hexagonal Ir1 K1 S2 (P63/mmc) by HSE06 hybrid DFT -> theoretical direct band gap 2.402 eV, hole conductivity effective mass (directional harmonic mean) 0.939 m₀, Voigt–Reuss–Hill shear modulus 42.45 GPa, Young's modulus E in the Hill approximation 107.7 GPa, elastic constant C11 180.1 GPa, elastic constant C12 62.98 GPa
CrF6 (R-3), +1.5% biaxial strain in the (11-20) plane by r2SCAN+rVV10 -> calculated density 3.298 g/cm3, average nearest-neighbor distance ⟨dNN⟩ 1.739 Å, shortest bond length from Cr to its first coordination sphere 1.739 Å, longest Cr bond length in the first coordination shell 1.739 Å, out-of-plane strain normal to (11-20) -0.844 %
gamma-Si3N4 (Fd-3m), +3% biaxial strain in the (111) plane by GFN1-xTB (tight binding) -> theoretical band gap Eg 3.59 eV; vs experimental value: unstrained Si3N4 (cubic spinel, Fd-3m): band gap = 4.8 eV (powder, soft X-ray absorption and emission spectroscopy)
CsBiS2 (R3m) by r2SCAN meta-GGA -> average volume per atom 30.8 A^3/atom
trigonal Hg1 Mg2 S4 Zn1 (P3m1) by PBEsol+D3(BJ) -> hole conductivity effective mass (directional harmonic mean) 0.404 m₀
orthorhombic Fe8 Mn2 Ni3 Rh3 (Amm2) by MACE-MPA-0 (machine-learned potential) -> E_f 0.02 eV/atom
orthorhombic Ca1 Cu1 Lu1 S3 (Cmcm) by r2SCAN meta-GGA -> conduction-band effective mass 0.68 m₀
orthorhombic Co1 Cu2 I4 (Fmm2) by HSE06 hybrid DFT -> largest local spin magnetic moment μ_spin 2.561 μ_B
rhombohedral As1 Ga1 S1 Zn1 (R3m), (0001) biaxial strain, ε = -0.8% by HSE06 hybrid DFT -> average volume per atom 21.3 A^3/atom
tetragonal Ge1 Pb4 S5 (I4), (001) biaxial strain, ε = -1.6% by DFT (PBEsol) -> average volume per atom 24.0 A^3/atom
rhombohedral Cd1 Mg1 (R-3m) by DFT (PBEsol) -> average volume per atom 21.3 A^3/atom; vs experimental value: Cd1 Mg1 (Pmma): volume = 21.31 Å³/atom (diffraction)
Ti4MnAu3 (P4/mmm), on the lattice of Ti4MnCu3 by DFT-LDA -> magnetization M 0.00 μ_B/atom